Computed values

Ba3Ag2Sn2 (space group C2/m, No. 12); r2SCAN; elastic stiffness constant C44: 20.3 GPa; elastic stiffness constant C55: 17.1 GPa; elastic stiffness constant C66: 9.6 GPa; elastic stiffness constant C15: 4.5 GPa; elastic stiffness constant C25: 3.9 GPa; elastic stiffness constant C35: 4.2 GPa
SrMnS2 (space group P2_1/c, No. 14); r2SCAN; Néel temperature TN: 270 K; mean-field critical temperature: 588 K; paramagnetic Curie temperature θp: -607 K; magnon bandwidth W: 68 meV; speed of the fastest magnons: 26 km/s; minimum magnon velocity v_min: 4.0 km/s
C14 NbCr2; r2SCAN (remark: metallic, and in good metals electrons carry most of the heat); ratio of bulk to shear moduli (K/G): 3.65; longitudinal wave speed cL: 6.37 km/s; S-wave velocity VS: 2.85 km/s; Debye velocity: 3.22 km/s; Debye characteristic temperature: 399 K; minimum lattice thermal conductivity κ_min: 1.2 W/(m K) [measured: NbCr2 (Fd-3m): mean speed of sound = 3.695 km/s (from measured elastic moduli), Debye temperature = 453.9 K (from elastic constants, from measured elastic moduli)]
Co2CrIn Heusler alloy; r2SCAN; mean Bader charge on cobalt atoms: -0.43 e; mean Bader charge on chromium atoms: 0.66 e; mean Bader charge on indium atoms: 0.19 e
Ba2PbThO6 (space group P2_1/c, No. 14); r²SCAN shifted to the HSE06 gap; long-wavelength limit of the optical refractive index n∞: 2.05; ε∞: 4.20; real part of the complex refractive index at 589 nm: 2.10; birefringence in the long-wavelength limit: 0.017; birefringence Δn at 589 nm: 0.018; Abbe's number: 25
CaYAsS (space group R3m, No. 160); r2SCAN; ratio of bulk to shear moduli (K/G): 1.42; longitudinal wave speed cL: 5.64 km/s; S-wave velocity VS: 3.40 km/s; Debye velocity: 3.76 km/s; Debye characteristic temperature: 387 K; minimum lattice thermal conductivity κ_min: 0.83 W/(m K)
Li3PaNp2Te6 (space group C2/m, No. 12); HSE06; calculated band gap Eg: 0.00 eV
Mg3TaPt12 (space group P4/mmm); r2SCAN; imaginary dielectric function ε2 (interband only) at 3 eV: 15; imaginary dielectric function ε2 (interband only) at 5 eV: 6.4
Na4PbF6 (space group Cmcm, No. 63); r²SCAN shifted to the HSE06 gap; na(589 nm): 1.57; b-axis refractive index at 589 nm: 1.54; nc(589 nm): 1.54
Cu3MgFe4O12 (space group Im-3, No. 204); HSE06; maximum absolute local magnetic moment on Fe (atomic-sphere integration): 3.87 μ_B
MoCrIr6 (space group P-6m2, No. 187); r2SCAN; m(Mo): 0.04 μ_B; m(Cr): 2.26 μ_B
ScCrIr2Sb2 (space group Pmn2_1, No. 31); r2SCAN; 3d orbital population per Sc atom (occupied states): 1.8; occupied Sc 3d band center relative to the Fermi level: -2.18 eV; 3d orbital population per Cr atom (occupied states): 4.9; occupied Cr 3d band center relative to the Fermi level: -1.81 eV; 5d orbital population per Ir atom (occupied states): 8.2; occupied Ir 5d band center relative to the Fermi level: -2.91 eV